Computed values

| formula | symmetry | case | observed | functional | remark | result |
|---|---|---|---|---|---|---|
| CuBiTe2 | R-3m | - | CuBiTe2 (phase not stated): formation enthalpy -61.3 kJ/mol (298 K, EMF) | PBEsol | - | energy of formation -0.1 eV/atom |
| TaVO5 | Pmn2_1 | under biaxial strain of -0.8% in the (010) plane | - | PBE | without LO-TO splitting | top optical phonon 975 cm-1 |
| La2ScFeO6 | R-3 | - | - | PBEsol+U | doubtful | mean electron mass 1.74 m_e |
| Sn3Zn5Se7Te | Pm | - | - | PBE0@PBE | - | calculated smallest direct gap 2.719 eV |
| alpha-AlF3 | - | pressure: 2 GPa | AlF3 (R-3c) at ambient pressure: volume 10.90 Å³/atom (diffraction) | PET-OMAD-S+D3(BJ) (machine-learned potential) | - | volume 10 Å³/atom |
| WMoS2Te2 | P3m1 | (0001) biaxial strain, ε∥ = +4.5%, ε⊥ = 0 | - | PBE+D3(BJ) | without LO-TO splitting | top optical phonon 390 cm-1 |
| NaBaTiBiO6 | F-43m | at 6 GPa | - | r2SCAN | - | volume 13 Å³/atom |
| AuBiSe2 | P3m1 | - | - | LDA | - | density of states within about 0.2 eV of the Fermi level 0.261 states/eV per atom; mean Fermi velocity 4.488 10⁵ m/s |
| InGaAl2O6 | Cm | - | - | PBE+D3(BJ) | - | energy of formation -2.3 eV/atom |
| Cs2PbSnBr6 | P4/m | at 4 GPa | - | LDA | - | volume 32 Å³/atom |
| BaCaTi2O6 | P4/mmm | -1% uniaxial strain parallel to [001] | - | PET-OMAD-S (machine-learned potential) | - | energy relative to the unstrained cell 1.021 meV/atom; uniaxial stress, positive in tension -2.800 GPa |
| InCu2AuSn2 | I4mm | on the lattice of AgCu2AuSn2 | - | PBEsol | - | mean distance to the nearest neighbour 2.681 Å; mean distance from the In site to its 10 nearest neighbours 2.847 Å |
| ordered GaSe0.5S0.5 | - | 2D form, +1% in-plane biaxial strain | - | PET-OMat-S (machine-learned potential) | - | lowest optical phonon at the zone centre (negative if imaginary) 58.62 cm⁻¹ |
| FeS | F-43m | - | - | PBEsol | doubtful: it includes the strain energy of another functional's geometry | energy relative to the P63/mmc structure 154.8 meV/atom |
| CSi9 | R3m | - | - | GFN1-xTB (tight binding) | doubtful: the gap is so narrow that the bands may be crossed or inverted | calculated smallest direct gap 0.197 eV |
| ordered CdS0.75Se0.25 | Pm | - | - | PBEsol | without LO-TO splitting | top optical phonon 289 cm-1 |
| Sn2GeSiO8 | I-4 | under biaxial strain of +1.6% in the (110) plane | - | MACE-MPA-0+D3(BJ) (machine-learned potential) | - | volume 10 Å³/atom |
| Li2BiNbO6 | R3 | - | - | CHGNet 0.3.0 (machine-learned potential) | - | shear modulus (Hill average) 53.28 GPa; Young's modulus (Hill average) 134.7 GPa; elastic constant C11 159.5 GPa; elastic constant C12 46.32 GPa; elastic constant C13 70.54 GPa; elastic constant C33 165.9 GPa |
| BaMgFeH6 | F-43m | - | - | PBE | - | calculated smallest direct gap 1.472 eV |
| PtS2 | P-3m1 | - | volume 18.26 Å³/atom (diffraction) | r2SCAN+rVV10 | doubtful: it relaxed to a cell whose proportions differ from the given one's by over 8% | volume 19 Å³/atom |
| B2 CoAl | Pm-3m | - | - | PBE | - | volume 12 Å³/atom |
| Ta4Ru2C3N3 | P-62m | -3% biaxial strain in the (10-10) plane | - | PET-OMAD-S (machine-learned potential) | - | volume 10 Å³/atom |
| TiO2 | Fd-3m | pressure: 4.5 GPa | TiO2 (phase not stated) at ambient pressure: refractive index 2.5 (white pigment); TiO2 (rutile, P42/mnm) at ambient pressure: electronic permittivity 7.37 (weighted mean over directions), size of the birefringence 0.287 (visible) | PBE | - | mean electronic relative permittivity 3.185; long-wavelength refractive index (mean over directions) 1.784; birefringence (extraordinary less ordinary index) 0.000 |
| In4SiO8 | C2/m | pressure: 4.5 GPa | - | r2SCAN | - | longest distance from Si to its first shell of neighbours 1.696 Å; change in volume -5.470 % |
| ordered W0.5Mo0.5Te2 | P-6m2 | - | - | rev-vdW-DF2 | - | bulk modulus 40 GPa |
| YLuO3 | R3c | +0.75% uniaxial strain along [11-20] | - | PBEsol | - | mean electron mass 0.44 m_e |
| ordered TiSi0.5Ge0.5 | Pmmm | - | - | PBE | - | energy of formation -0.5 eV/atom |
| CdSbAlS4 | I-4 | - | - | PET-OMat-S (machine-learned potential) | - | volume 26 Å³/atom |
| ZnS | P6_3mc | - | ZnS (8-layer polytype, P63mc): volume 19.71 Å³/atom (diffraction) | PET-OMAD-S (machine-learned potential) | - | volume 19 Å³/atom |
| BaCaF2Cl2 | R3m | - | - | PBE+D3 | - | elastic constant C33 77.72 GPa; elastic constant C44 5.12 GPa |
| ZrTi2O | Cmmm | - | volume 15.04 Å³/atom (diffraction) | PBE | - | volume 15 Å³/atom |
| TiS2 | P-3m1 | - | - | PBEsol | - | mean Fermi velocity 3.516 10⁵ m/s |